DFT results

Task: estimate the GFN1-xTB (tight binding) result for Pt in Fm-3m.
Answer: volume 17 A^3/atom
Experiment gives it a volume of 15.09 Å³/atom (diffraction).

Q: What does r2SCAN give for ScPdCu3Ni in R3m (+1% biaxial strain in the (0001) plane)?
A: The volume is 13 A^3/atom.

Q: What does r2SCAN give for PdIn6 in P4/mmm?
A: The formation energy from the elements is -0.2 eV atom⁻¹.

Q: What does r2SCAN give for double perovskite Ba2LuRuO6 (started as P-1) (remark: not the ground state)?
A: The volume is 14 A^3/atom.
In the lab, it shows a volume of 14.15 Å³/atom (diffraction).

Q: What does optPBE-vdW give for La2S2Te in R3m?
A: The volume is 33 A^3/atom.

Task: estimate the TM result for Fe3Ir in P4/mmm.
Answer: volume 12 A^3/atom

Q: What does r2SCAN give for Ti3Cu2NiGa2Al in Amm2?
A: The formation energy from the elements is -0.4 eV atom⁻¹.

Q: What does PET-MAD-S 1.6 (machine-learned potential) give for HfTiZr2Ta4Ge4 in P4mm (-1% uniaxial strain along [100])?
A: The volume is 18 A^3/atom.

Task: estimate the r2SCAN result for NiFeSb2O8 in Cmmm.
Answer: formation energy from the elements -1.5 eV atom⁻¹

Task: estimate the GAM result for Zr3Hf3GeSi2 in P-62m.
Answer: formation energy from the elements -0.8 eV atom⁻¹

Task: estimate the SevenNet-l3i5 (machine-learned potential) result for LuGaH4F2 in I4/mmm.
Answer: volume 14 A^3/atom

Q: What does LDA (VWN) give for MgHfNi4 in F-43m?
A: The N(E) within ~0.2 eV of E_F is 0.687 states/eV per atom.

Q: What does GFN1-xTB (tight binding) give for NbTiMoS6 in P3m1 (remark: doubtful: it relaxed to a cell whose proportions differ from the given one's by over 8%)?
A: The volume is 17 A^3/atom.

Task: estimate the AM05 result for Ag2SnS2Te in Cmc21 (+1.5% uniaxial strain along [100], other dimensions held).
Answer: ΔE vs. the undeformed cell 1.304 meV/atom and uniaxial tensile stress (negative in compression) 1.016 GPa

Q: What does r2SCAN give for Au2AlBO4 in I-4?
A: The N(E) within ~0.2 eV of E_F is 0.393 states/eV per atom.

Q: What does LAK give for LaSnSbO6 in P-31m (remark: doubtful: it includes the strain energy of another functional's geometry)?
A: The configurational energy (P312 ordering taken as zero) is 43.09 meV/atom.